TiCuAl2 (P3m1) by DFT (r2SCAN) -> density of states N(E) averaged over approximately EF ± 0.2 eV 0.718 states/eV per atom, unscreened plasma energy averaged over polarisation directions 3.537 eV, intraband plasma frequency ωp (E ∥ ab) 3.826 eV, intraband plasma energy for polarisation parallel to the c axis 2.870 eV, orientation-averaged ρλ product 13.31 10⁻¹⁶ Ω m², (ρλ)_ab 11.57 10⁻¹⁶ Ω m²
tetragonal LaPd2Ge2 (I4/mmm) by DFT (PBE) -> density of states N(E) averaged over approximately EF ± 0.2 eV 0.556 states/eV per atom
B32 NaIn, ε_biax = +2.4% in the (001) plane, all other strains zero by DFT (PBE) -> density of states N(E) averaged over approximately EF ± 0.2 eV 0.279 states/eV per atom, ⟨vF⟩ 7.103 10⁵ m/s, strain-induced change in total energy 3.078 meV per atom, average in-plane stress (σxx + σyy)/2 (tensile > 0) 1.029 GPa
tetragonal Ag2InAu (P4/mmm) by DFT (r2SCAN) -> density of states N(E) averaged over approximately EF ± 0.2 eV 0.273 states/eV per atom, ⟨vF⟩ 12.40 10⁵ m/s, unscreened plasma energy averaged over polarisation directions 8.487 eV, intraband plasma frequency ωp (E ∥ ab) 8.727 eV, intraband plasma energy for polarisation parallel to the c axis 7.986 eV, orientation-averaged ρλ product 9.444 10⁻¹⁶ Ω m²
cubic LiGa2Ge (Fm-3m) by DFT (r2SCAN) -> density of states N(E) averaged over approximately EF ± 0.2 eV 0.569 states/eV per atom
tetragonal ZrS (P4/nmm) by DFT (r2SCAN) -> density of states N(E) averaged over approximately EF ± 0.2 eV 0.553 states/eV per atom, ⟨vF⟩ 5.875 10⁵ m/s, unscreened plasma energy averaged over polarisation directions 6.377 eV, intraband plasma frequency ωp (E ∥ ab) 7.446 eV, intraband plasma energy for polarisation parallel to the c axis 3.333 eV, orientation-averaged ρλ product 8.807 10⁻¹⁶ Ω m²
hcp Sc (P63/mmc), at 4.5 GPa by DFT (PBEsol) -> density of states N(E) averaged over approximately EF ± 0.2 eV 1.822 states/eV per atom, ⟨vF⟩ 2.487 10⁵ m/s, unscreened plasma energy averaged over polarisation directions 4.236 eV, intraband plasma frequency ωp (E ∥ ab) 3.435 eV, intraband plasma energy for polarisation parallel to the c axis 5.499 eV, orientation-averaged ρλ product 8.147 10⁻¹⁶ Ω m²
ZrNbC (R3m) by DFT (r2SCAN) -> density of states N(E) averaged over approximately EF ± 0.2 eV 0.633 states/eV per atom, ⟨vF⟩ 4.067 10⁵ m/s, unscreened plasma energy averaged over polarisation directions 4.549 eV, intraband plasma frequency ωp (E ∥ ab) 4.307 eV, intraband plasma energy for polarisation parallel to the c axis 4.997 eV, orientation-averaged ρλ product 11.02 10⁻¹⁶ Ω m²
cubic TaWTi2 (Fm-3m) by DFT (PBEsol) -> density of states N(E) averaged over approximately EF ± 0.2 eV 1.770 states/eV per atom, ⟨vF⟩ 4.033 10⁵ m/s, G_VRH 36.99 GPa, E_VRH 103.9 GPa, elastic constant C11 219.3 GPa, elastic constant C12 160.8 GPa
body-centered cubic Li, (001)-plane biaxial strain: -0.8% by DFT (LDA) -> density of states N(E) averaged over approximately EF ± 0.2 eV 0.477 states/eV per atom, ⟨vF⟩ 8.235 10⁵ m/s, unscreened plasma energy averaged over polarisation directions 6.845 eV, intraband plasma frequency ωp (E ∥ ab) 6.858 eV, intraband plasma energy for polarisation parallel to the c axis 6.820 eV, orientation-averaged ρλ product 8.980 10⁻¹⁶ Ω m²; vs experimental value: unstrained Li (Im-3m): plasma energy = 6.4 eV (by fitting optical data)
tetragonal TaMo2 (I4/mmm) by DFT (PBE) -> density of states N(E) averaged over approximately EF ± 0.2 eV 0.430 states/eV per atom, ⟨vF⟩ 7.833 10⁵ m/s
hexagonal IrAl3 (P63/mmc), ε_biax = -4.5% in the (0001) plane, all other strains zero by WC -> density of states N(E) averaged over approximately EF ± 0.2 eV 0.233 states/eV per atom
trigonal AgCuTi (P3m1) by optB88-vdW -> density of states N(E) averaged over approximately EF ± 0.2 eV 0.878 states/eV per atom, ⟨vF⟩ 3.134 10⁵ m/s
Zr2TaSbN4 (P-6m2) by DFT (r2SCAN) -> density of states N(E) averaged over approximately EF ± 0.2 eV 0.266 states/eV per atom
WB (P-6m2) by DFT (PBEsol) -> density of states N(E) averaged over approximately EF ± 0.2 eV 0.843 states/eV per atom, ⟨vF⟩ 4.296 10⁵ m/s, G_VRH 86.05 GPa, E_VRH 236.1 GPa, elastic constant C11 398.3 GPa, elastic constant C12 265.1 GPa; vs experimental value: WB (β, orthorhombic Bf CrB-type, Cmcm): Young's modulus = 608 GPa
B2 MgY (Pm-3m) by DFT (r2SCAN) -> density of states N(E) averaged over approximately EF ± 0.2 eV 1.147 states/eV per atom, ⟨vF⟩ 3.538 10⁵ m/s, unscreened plasma energy averaged over polarisation directions 4.175 eV, orientation-averaged ρλ product 11.72 10⁻¹⁶ Ω m²